DFT results

r2SCAN meta-GGA predicts that the (010) facet of V2P (Amm2) has a surface energy of 2.3 J/m2. r2SCAN meta-GGA gives Mg4NiO5 (I4/m) a largest atomic moment of 1.61 μB, a magnetisation of 0.00 T and a lead of parallel spins over the best other order of -72 meV per magnetic atom. r2SCAN meta-GGA predicts that Zn3Sc2N4 (R-3m) has a density of 5.54 g/cm³, an energy above competing phases of 0 meV/atom and a cohesive energy of 4.50 eV/atom. r2SCAN meta-GGA gives Gd3Nb4O3 (P21/m) a net magnetic moment of 0.0 μB/atom. r2SCAN+U predicts that AlMo2(BO3)3 (P321) has a net magnetic moment of 0.0 μB/atom. r2SCAN+U gives NiTa2O6 (P42/mnm) a largest atomic moment of 1.71 μB, a magnetisation of 0.00 T and a lead of parallel spins over the best other order of -3.8 meV per magnetic atom. Experimentally, NiTa2O6 (P42/mnm) has an ordered moment of 1.93 μB (tri-rutile, for Ni, 2 K, neutron powder diffraction). r2SCAN+U gives SrCu3Al2Os2O12 (Pn-3) a net magnetic moment of 0.1 μB/atom. r2SCAN meta-GGA predicts that Ti4MoNi3 (P4/mmm) has a formation energy of -0.3 eV/atom. r2SCAN meta-GGA predicts that MnGeO4 (Pmmm) has a bulk modulus of 255 GPa. r2SCAN+U gives CoFe3V2O10 (P21/c) a net magnetic moment of 0.0 μB/atom. PBEsol+DMFT at 600 K with a fixed double counting, paramagnetic gives MnO3 (Ama2) (double counting: fixed, bands: pbesol, kelvin: 600) a paramagnet's gap by DMFT of 0.0 eV, a mass enhancement by DMFT of 1.69, an electronic heat capacity coefficient γ by DMFT, per formula unit of 7.6 mJ/(mol K²), a paramagnet's largest lasting local moment along one axis by DMFT of 0.47 μB and a largest instantaneous local moment along one axis by DMFT of 1.83 μB. r2SCAN meta-GGA gives ScZn2Ga (Cm) a volume of 17 Å³/atom. r2SCAN+rVV10 predicts that Al2VTe4 (P-3m1) has a largest atomic moment of 2.56 μB, a magnetisation of 0.00 T and a lead of parallel spins over the best other order of -6.4 meV per magnetic atom. r2SCAN meta-GGA predicts that LaRh2 (P6/mmm) (remark: the magnetic order is undecided) has a largest atomic moment of 0.41 μB, a magnetisation of 0.00 T, a size of the spin polarisation at Fermi level of 0.00 % and a lead of parallel spins over the best other order of -0.7 meV per magnetic atom. r2SCAN+rVV10 predicts that GaGeBi2 (P3) has a formation energy of 0.1 eV/atom. r2SCAN+rVV10 gives RuTaO5 (P2/c) a formation energy of -2.1 eV/atom.